Computed values

WP (#187), S_P, 12.5% S by vdW-DF-C09 → DOS near EF (about ±0.4 eV) 0.382 states/eV per atom
TeSe (#123) by DFT (PBEsol) → DOS near EF (about ±0.4 eV) 0.587 states/eV per atom
AuGaO₃ (#9), (010)-oriented surface, 18.8 Å film by HSE06@PBE → E_vac − E_VBM 7.30 eV
CSi₃ (#160), (11-20)-oriented surface, 6.8 Å film by DFT (PBEsol) → surface energy σ 1.13 J/m^2
IrCo₃Ni₂ (#164), (10-10)-oriented surface, 8.8 Å film by DFT (PBEsol) → mean nearest-neighbour distance 2.414 angstrom, slab thickness between the outermost nuclei 7.696 angstrom, minimum interatomic distance 2.363 angstrom
Hf6O (P-31c), C substituting for O, 25% C by DFT (PBEsol) → DOS near EF (about ±0.4 eV) 0.625 states/eV per atom
SiGe₅N₈ (#9), Si_Ge⁰ (site 1 of 5), 28-atom cell by DFT (PBEsol) → average outward relaxation of the first-neighbor shell around the defect -0.083 angstrom, largest displacement magnitude among host-lattice atoms 0.106 angstrom
V3B2 (P4/mbm), (100) surface, 11.5 Å film by DFT (r2SCAN) → DOS near EF (about ±0.2 eV) 0.563 states/eV per atom
Rh₂CoNiAl₄ (#123), V_Al⁰, 32-atom cell by DFT (r2SCAN) (remark: doubtful) → M_tot per cell 0.843 μ_B
InSb, slab cut parallel to the (110) plane, about 9 Å thick, with As for the outermost Sb by DFT (r2SCAN) → E_vac − E_VBM 4.92 eV
Hg₆STe₅ (#156), Te_Hg⁰ (site 3 of 6), 36-atom cell, from the pure elements by PET-OMat-S (machine-learned potential) → E_f 1.17 eV
rock-salt InN (#225) by DFT (PBEsol) → cell volume per atom 12.5 Å³/atom [measured: InN (P63mc): volume = 15.39 Å³/atom (diffraction)]